DFT results

* orthorhombic CdCuSb2 [#38]: r2SCAN+SOC volume 25.2 Å³/atom
* tetragonal AlSb [#136], -1.5% strain applied along the [110] axis: DFT-LDA volume 29.7 Å³/atom [measured: unstrained AlSb (F-43m): volume = 28.86 Å³/atom (diffraction)]
* normal spinel MgAl2O4: BEEF-vdW volume 9.8 Å³/atom [measured: volume = 9.87 Å³/atom (diffraction)]
* rhombohedral Cu2PbCl6 [#146]: rVV10 volume 25.1 Å³/atom
* hexagonal TiTaNb4N6 [#187]: DFT (PBEsol) volume 10.3 Å³/atom
* rhombohedral ZnGa2Se2 [#166]: DFT-LDA volume 24.1 Å³/atom
* tetragonal Hf3ZrC4 [#139]: r2SCAN meta-GGA volume 12.6 Å³/atom
* SrAsH [P21/m], -1.6% biaxial strain in the (010) plane: rVV10+SOC volume 22.1 Å³/atom
* CaMgAsO4F [C2/c], at 8 GPa: rMS-RPBEl volume 11.9 Å³/atom [measured: CaMgAsO4F (C2/c) at ambient pressure: volume = 12.11 Å³/atom (diffraction)]
* tetragonal LiHg2TlSe4 [#121]: TM volume 27.9 Å³/atom
* L12 VPd3, (111) plane strained biaxially by +2.4%: DFT (PBEsol) (remark: not the ground state) volume 14.6 Å³/atom [measured: unstrained VPd3 (I4/mmm): volume = 14.34 Å³/atom (diffraction)]
* TiNH [F-43m]: DFT (PBEsol) volume 8.3 Å³/atom
* rhombohedral Ba6MgZnSe8 [#155]: MACE-MPA-0 (machine-learned potential) volume 33.8 Å³/atom
* tetragonal Ni2Sn [#129]: DFT (PBEsol) volume 14.0 Å³/atom
* monoclinic NaLiCdO2 [#12], (001) plane strained biaxially by +1.5%: HSE06 hybrid DFT volume 13.3 Å³/atom
* orthorhombic PbMg3SeTe3 [#25]: optB88-vdW volume 35.9 Å³/atom